{"compound": "spinel MgGa2O4", "space_group": "Fd-3m", "system": "-2% biaxial strain in the (001) plane", "method": "DFT-PBE", "atomic volume [Å³/atom]": 10.8}
{"compound": "MoAl", "space_group": "R-3m, No. 166", "method": "DFT-PBEsol", "atomic volume [Å³/atom]": 15.3}
{"compound": "Fe2Co2PtNi", "space_group": "P4mm", "system": "+1.2% biaxial strain in the (001) plane", "method": "SevenNet-0 (machine-learned potential)", "atomic volume [Å³/atom]": 12.2}
{"compound": "magnesium tin nitride", "space_group": "R3m, No. 160", "method": "SevenNet-0+D3(BJ) (machine-learned potential)", "atomic volume [Å³/atom]": 14.1}
{"compound": "InAlPAs", "space_group": "P3m1, No. 156", "method": "DFT-PBE", "atomic volume [Å³/atom]": 25.0}
{"compound": "Ta3W", "space_group": "Cmmm, No. 65", "method": "DFT-r2SCAN", "atomic volume [Å³/atom]": 17.5}
{"compound": "TaRuS4", "space_group": "P21/c, No. 14", "system": "P = 5 GPa", "method": "DFT-PBEsol", "atomic volume [Å³/atom]": 15.9}
{"compound": "Pt3S2Se4", "space_group": "Cm, No. 8", "system": "+1% strain applied along the [001] axis", "method": "DFT (LDA)", "atomic volume [Å³/atom]": 18.4}
{"compound": "ScZn2Ge", "space_group": "P4/mmm, No. 123", "method": "SevenNet-0 (machine-learned potential)", "atomic volume [Å³/atom]": 16.9}
{"compound": "Cu", "space_group": "Fm-3m", "system": "-1% biaxial strain in the (001) plane", "method": "GFN1-xTB (tight binding)", "atomic volume [Å³/atom]": 13.9, "experiment": "unstrained Cu (Fm-3m): volume 11.83 Å³/atom (diffraction)"}
{"compound": "Hf2SnSiO8", "space_group": "I-4m2, No. 119", "system": "+1.2% strain applied along the [110] axis", "method": "PET-OMAD-S (machine-learned potential)", "atomic volume [Å³/atom]": 11.9}
{"compound": "MnFePt2Ni4", "space_group": "C2/m", "system": "+2.25% uniaxial strain along [001]", "method": "MACE-MPA-0 (machine-learned potential)", "atomic volume [Å³/atom]": 12.9}